Calculated properties

tetragonal AgF6Tl (P4/mnc, #128) / r2SCAN / density ρ: 6.49 g/cc / energy relative to competing phases: 23 meV/atom / E_coh per atom: 2.84 eV atom⁻¹
Mn5O8 (C2/m), double counting: following, kelvin: 600 / PBEsol+DMFT at 600 K, paramagnetic / PM-state E_gap (DMFT): 2.6 eV / maximum persistent local magnetic moment along one axis in the paramagnetic state (DMFT): 4.8 Bohr magnetons / maximum root-mean-square z component of the instantaneous local moment in DMFT: 4.83 Bohr magnetons
RbAlSb2 (Pna21) / r2SCAN+rVV10 / formation energy: -0.4 eV atom⁻¹
LiV4O8 (P1) / HSE06 / net magnetic moment μ: 0.4 μB per atom
trigonal CdMgSe2 (P3m1, #156) / HSEsol / calculated bandgap energy: 2.3 eV
CuNi3O4 (C2/m) / r2SCAN / density ρ: 6.84 g/cc / E_coh per atom: 4.70 eV atom⁻¹
cubic Ge4Rh4U3 (I-43m, #217) / r2SCAN / largest atomic magnetic moment: 2.68 Bohr magnetons / spontaneous magnetization: 0.54 T / spin polarization ratio at the Fermi energy (absolute value): 86 % / energy of the lowest non-ferromagnetic order relative to the ferromagnetic state: 70 meV per magnetic atom
trigonal Co3S4 (P-3m1, #164) / r2SCAN / net magnetic moment μ: 0.4 μB per atom
hexagonal Fe3Ga2SiZr3 (P-62m, #189) / PBE / K0: 133 GPa
orthorhombic HNaO (Ama2, #40) / r2SCAN+rVV10 / atomic volume: 9 Å^3/atom [experimental value: HNaO (P21/m): volume 10.98 Å³/atom (diffraction)]
monoclinic BaFeLaO6Pb (Pc, #7) / r2SCAN+U / density ρ: 7.56 g/cc / energy relative to competing phases: 53 meV/atom
triclinic Fe3GaS6 (P1, #1) / r2SCAN+rVV10 / atomic volume: 21 Å^3/atom